compound & space group & case & measured & theory & remark & result \\
\hline
AlGe$_2$In$_2$RhY$_3$ & Ama2 & - & - & r2SCAN meta-GGA & - & calculated density 6.737 g/cm3; mean distance to the closest neighbouring atom 2.788 angstrom; cell length a 8.576 angstrom; b-axis lattice constant 12.34 angstrom; c-axis lattice parameter 7.188 angstrom; mean bond length at the Al site for 6-fold coordination 2.764 angstrom \\
BiMg$_{15}$ & P-6m2 & - & - & HSE06 hybrid DFT & - & electronic DOS in a window of about ±0.4 eV centered on the Fermi energy 0.363 states/eV per atom \\
(100) CdMgSSe surface & Pmn2$_1$ & 10.4 Å film & - & sX-LDA & - & computed lowest direct bandgap 2.791 eV \\
SbVO4 & P21/c & (001) surface, 10.3 Å film & - & HSE06 hybrid DFT & not the ground state; doubtful & conduction band minimum below the vacuum level 4.59 eV \\
ordered Hf$_{0.5}$Zr$_{0.5}$Cl$_2$ & Pm & - & - & DD-PBE0 & - & computed bandgap energy 1.30 eV \\
CaScSb & P4/nmm & neutral Sb vacancy, 24-atom cell, from the pure elements & - & DFT (PBEsol) & - & E$_{form}$ 3.68 eV \\
Au3CuGa2 & Pmmn & (010) surface, 10.7 Å film & - & DFT (PBEsol) & - & electron work function 4.55 eV \\
InGa2AsSb2 & Pm & neutral In vacancy (next to 1 As and 3 Sb), 24-atom cell, from the pure elements & - & PET-OMat-S (machine-learned potential) & - & E$_{form}$ 1.96 eV \\
BiI$_6$InRb$_2$ & R3 & - & - & MACE-MPA-0 (machine-learned potential) & - & G$_{Hill}$ 3.82 GPa; E$_{VRH}$ 10.35 GPa; highest Γ-point phonon frequency of the simulation cell 105.4 cm^-1; VRH Poisson's ratio 0.355; aggregate compressional wave velocity V$_P$ 2.035 km s⁻¹; polycrystalline shear wave velocity 0.965 km s⁻¹ \\
ordered Zr$_{0.5}$Ti$_{1.5}$Ru & P4/mmm & Ti-site Mg (13-fold site), 1 in 12 & - & r2SCAN meta-GGA & - & cell length a 3.087 angstrom; c-axis lattice parameter 10.28 angstrom; mean distance between the dopant and its 13 nearest neighbours 2.958 angstrom; atomic volume change ΔΩ/Ω$_0$ 1.087 % \\
aragonite CCaO$_3$ & Pnma & - & volume 11.35 Å³/atom (diffraction) & r2SCAN meta-GGA & - & volume 11.2 Å³ per atom \\
(100) AgCaCuSi$_2$ surface & I-4m2 & 6.2 Å film & - & r2SCAN meta-GGA & - & electronic DOS in a window of about ±0.2 eV centered on the Fermi energy 0.306 states/eV per atom \\